wurtzite magnesium telluride, (11-20)-oriented surface, 6.8 Å thick film by hybrid DFT (HSE06) → calculated minimum vertical band gap 3.520 eV; vs lab value: bulk MgTe (β, wurtzite, P63mc): band gap = 3.49 eV (direct)
Ir2PtCu2Al3 [Cmm2] by DFT-PBE → lattice parameter a 5.540 Å, unit-cell parameter b 7.267 Å, lattice constant c 5.527 Å
Bi2Sb2SeTe5 [Cm] by DFT-PBEsol → bulk modulus B 33 GPa
MnNiAl [P63/mmc] by SevenNet-l3i5 (machine-learned potential) → volume 12 Å³ per atom
In3PAsSb [Cm], (010) surface, 6.5 Å film by DFT (LDA) (remark: doubtful: it includes the strain energy of another functional's geometry) → γ_surf 0.6 J m-2
HfNb2VC4 [R3m] by DFT-PBE → density of states within about 0.2 eV of the Fermi energy 0.419 states/eV per atom
antiperovskite Na3OCl, neutral O vacancy, 40-atom host supercell, chemical potentials taken from the elemental phases by RPBE+D3 (remark: doubtful: it includes the strain energy of another functional's geometry) → defect formation energy 5.1 eV
1T-VTe2 [P-3m1] by DFT (LDA) (remark: doubtful: it includes the strain energy of another functional's geometry) → ΔH_f -0.3 eV per atom
silicon phosphide (SiP), atomically thin sheet by DFT (r2SCAN) → electron affinity χ 3.9 eV
WMoS2Te2 [Cm] by r2SCAN+D3(BJ) → avg. interlayer spacing 6.580 Å
half-Heusler NiZnSb, (110)-oriented surface, 4.1 Å thick film by DFT-PBEsol → work function φ 4.6 eV
SnSi5C6 [P3m1], Sb substituting for Si (site 2 of 5), 1 in 20 by WC (remark: doubtful) → M_tot per cell 0.009 Bohr magnetons, highest spin moment of any atom 0.002 Bohr magnetons
MgCd2ZnTe4 [Cm] by DFT-PBE → bulk modulus B 37 GPa
ordered GeS0.25Se0.75 [Pm], Al replacing Ge (site 3 of 4), substitution level 1/16 by DFT (LDA) (remark: doubtful: the moment doesn't fit the electron count, so bands are partly filled on this k-mesh) → calculated largest spacing between adjacent energy levels near the Fermi level 0.318 eV, calculated energy of the lowest unoccupied state relative to the highest occupied state 0.000 eV; vs lab value: GeS0.25Se0.75 (alloy, Pnma): band gap = 1.27 eV (nanostructure, diffuse reflectance)
ordered Si0.5Ge0.5 [P3m1], In replacing Si (site 2 of 4), substitution level 1/16 by PBE0 → calculated largest spacing between adjacent energy levels near the Fermi level 0.455 eV, calculated energy of the lowest unoccupied state relative to the highest occupied state 0.000 eV; vs lab value: Si0.5Ge0.5 (alloy, amorphous): optical gap = 1.43 eV (film, hydrogenated a-Si,Ge:H, about 50 at.% Ge, magnetron sputtered, Tauc plot)
rhodium silicide (RhSi) [P21/c], (001)-oriented surface, 5.1 Å thick film by DFT-PBEsol → work function φ 4.9 eV
hexagonal Na3P [P63/mmc], (0001) surface, 17.7 Å film by HSE03 → electron affinity χ 2.1 eV
Ca6Ge2SO [C2/m] by MACE-MPA-0 (machine-learned potential) → Debye temperature from elastic constants 305.9 K
Zn4TeSe2S [P-42m] by SevenNet-l3i5 (machine-learned potential) → bulk modulus B 56 GPa
LiNbO3-type lithium tantalate, neutral Li vacancy, 40-atom host supercell, chemical potentials taken from the elemental phases by DFT-PBEsol → defect formation energy 5.1 eV
Sn3GeTeS3Se4, atomically thin sheet by DFT (r2SCAN) (remark: doubtful: it includes the strain energy of another functional's geometry) → ΔH_f -0.3 eV per atom
ordered In0.5Al1.5O3 [R3], neutral Al vacancy (site 2 of 3), 40-atom host supercell, chemical potentials taken from the elemental phases by DFT (r2SCAN) (remark: doubtful: it includes the strain energy of another functional's geometry) → defect formation energy 12.8 eV
aluminium oxide (Al2O3) [R3m], (11-20)-oriented surface, 4.5 Å thick film by DFT-PBEsol → γ_surf 1.6 J m-2; vs lab value: Al2O3 (phase not stated): mean surface energy = 0.905 J/m² (face)
TiCuSb [P63/mmc], (10-10) surface, 7.8 Å film by DFT-PBEsol → γ_surf 1.1 J m-2
Sn5PbS4Se2 [Amm2] by DFT-PBE (remark: doubtful: the cell and its end members may not have kept one structure) → mixing enthalpy with respect to I4/mmm Pb3S2Se and I4/mmm Sn3S2Se -0.125 meV/atom
ordered Hf0.5Ti0.5O2 [P21], neutral Hf vacancy, 24-atom simulation cell by DFT-PBEsol → avg. 1NN radial relaxation around the defect (+ outward, − inward) 0.153 Å, maximum host-atom displacement 0.284 Å
ordered Mg2Sn0.5Si0.5 [P4/mmm] by WC → calculated energy band gap 0.0 eV
Zr3Ti3NiAl2 [Amm2] by DFT-PBEsol → calculated density 5.507 g/cm3, average nearest-neighbor distance 2.667 Å, lattice parameter a 3.177 Å, unit-cell parameter b 13.21 Å, lattice constant c 7.613 Å, mean separation ⟨d⟩ between zirconium and its 2 closest neighbors 2.664 Å
ordered CdSe0.5Te0.5 [Pmn21], (100)-oriented surface, 8.9 Å thick film by PBE0@PBE → ionization energy 6.5 eV
Ga3AlP2As2 [Cm], (010)-oriented surface, 8.0 Å thick film by HSE06@PBE → calculated energy band gap 1.9 eV
TiSSe [P3m1], atomically thin sheet, 4-layer-thick film by DFT (LDA) → density of states within about 0.2 eV of the Fermi energy 0.259 states/eV per atom
PtCuAl [Ima2], (010)-oriented surface, 6.5 Å thick film by DFT-PBE → γ_surf 1.2 J m-2